cubic NbBaO3 was studied in r²SCAN, where its lattice constant a equals 4.099 Å, its density equals 6.707 g/cm³ and its mean distance to the nearest neighbour equals 2.219 Å. Experiment gives NbBaO3 (Pm-3m) a = 4.085 Å (perovskite, first of two samples, powder diffraction).
Within GGA-PBE, CdPbH4 [#123] (at 6 gigapascals) is found to have a volume of 11.6 Å³/atom.
Within r²SCAN, fluorite MgF2 [Fm-3m] is found to have a volume of 9.9 Å³/atom. In the lab, MgF2 (P42/mnm) shows a volume of 10.87 Å³/atom (diffraction).
hexagonal diamond (carbon) (at 4 gigapascals) was studied in GW (G₀W₀@PBEsol), where its theoretical smallest direct gap equals 6.658 eV. Experiment gives C (diamond, Fd-3m) at ambient pressure a smallest direct gap of 7.4 eV (single crystal, 300 K, type IIa, optical).